crystal	symmetry	system	functional	remark	result	observed
orthorhombic BaScAgS$_{2}$Se	Cmcm	at 1 GPa	DFT (r2SCAN)	-	unit-cell edge length a 4.030 Å; b-axis length 13.77 Å; lattice constant c 10.21 Å; ρ 5.081 g/cm³; mean nearest-neighbour distance 2.634 Å; min. Se–1NN distance 2.578 Å	-
tetragonal Pt$_{2}$CuAu	I4/mmm	-	DFT (r2SCAN)	-	electronic density of states near the Fermi level (within about 0.2 eV) 0.752 states/eV per atom; ⟨v$_{F}$⟩ 4.220 10⁵ m/s; direction-averaged Drude plasma frequency 5.931 eV; Drude plasma frequency for light polarized in the basal plane 5.949 eV; unscreened plasma frequency along c 5.894 eV; product of resistivity and electron mean free path, averaged over directions 9.043 10⁻¹⁶ Ω m²	-
tetragonal ScZrGa	I4mm	on the lattice of ScZrAl	DFT (r2SCAN)	without LO-TO splitting	highest optical phonon frequency at Γ 207 cm^-1	-
rhombohedral LiRhSe$_{2}$	R$\bar{3}$m	-	hybrid DFT (HSE06)	doubtful	m$_{e}$* 0.56 m₀	-
tetragonal Au$_{4}$Ag$_{3}$	I4/mmm	-	vdW-DF3-opt2	-	electronic density of states near the Fermi level (within about 0.2 eV) 0.299 states/eV per atom	-
Zn3SeTe2	I-4m2	-	DFT-PBEsol	-	atomic volume 26.0 A^3/atom	-
FeB-type TiSi	Pnma	+3.38% shear strain between [100] and [010]	hybrid DFT (HSE06)	-	lowest ω$_{opt}$(Γ) (< 0 if imaginary) 176.4 cm^-1	-
tetragonal CoCu$_{8}$	I4/mmm	-	DFT (LDA)	doubtful: it includes the strain energy of another functional's geometry	formation energy 0.10 eV/atom	-
cubic ZrAuAl	F$\bar{4}$3m	-	DFT (r2SCAN)	-	bulk modulus B$_{0}$ 128 GPa	-
tetragonal CuHg$_{2}$GaSe$_{4}$	I$\bar{4}$	-	hybrid DFT (HSE06)	-	theoretical minimum direct band gap 0.442 eV	-
trigonal AgAlSe$_{2}$	P3m1	-	hybrid DFT (HSE06)	-	theoretical minimum direct band gap 1.989 eV	AgAlSe2 (I-42d): band gap = 2.55 eV
rhombohedral In$_{2}$Al$_{5}$P$_{3}$Sb$_{4}$	R3m	-	SevenNet-0 (machine-learned potential)	-	VRH shear modulus G 19.46 GPa; Hill-averaged Young's modulus 51.95 GPa; stiffness matrix element C11 82.50 GPa; stiffness matrix element C12 38.58 GPa; stiffness matrix element C13 35.89 GPa; stiffness matrix element C33 86.14 GPa	-